{"formula": "orthorhombic ordered Mg0.4Zn0.6S0.8Se0.2", "sg": "Imm2, No. 44", "xc": "DFT (PBEsol)", "calculated lowest direct band-gap energy E_dir [eV]": 2.120}
{"formula": "trigonal ordered Mg0.5Zn0.5O", "sg": "P-3m1, No. 164", "case": "-0.5% strain applied along the [0001] axis", "observed": "Mg0.5Zn0.5O (alloy, P63mc): band gap = 4.5 eV (film)", "xc": "HSE06 hybrid DFT", "calculated lowest direct band-gap energy E_dir [eV]": 3.752}
{"formula": "monoclinic KSeO2F", "sg": "P21/m, No. 11", "case": "+0.8% strain applied along the [100] axis", "xc": "MN15", "calculated lowest direct band-gap energy E_dir [eV]": 7.207}
{"formula": "tetragonal AlYSc2N4", "sg": "P4mm, No. 99", "xc": "HSE06 hybrid DFT", "calculated lowest direct band-gap energy E_dir [eV]": 1.023}
{"formula": "CdIn2SiN4", "sg": "I-42m", "case": "at 5 GPa", "xc": "r2SCAN meta-GGA", "calculated lowest direct band-gap energy E_dir [eV]": 1.352}
{"formula": "beta-ZrBaP2O8", "xc": "LDA+U", "calculated lowest direct band-gap energy E_dir [eV]": 3.840}
{"formula": "zinc-blende BN", "case": "+1% equibiaxial strain in (111), other strain components zero", "observed": "BN (hexagonal (layered), P63/mmc): smallest direct gap = 6.42 eV (film, 300 K, photocurrent excitation spectroscopy)", "xc": "DD-RSH-CAM", "calculated lowest direct band-gap energy E_dir [eV]": 11.59}
{"formula": "rhombohedral ordered Rb2Se0.5Te0.5", "sg": "R-3m, No. 166", "xc": "DFT (PBEsol)", "calculated lowest direct band-gap energy E_dir [eV]": 1.898}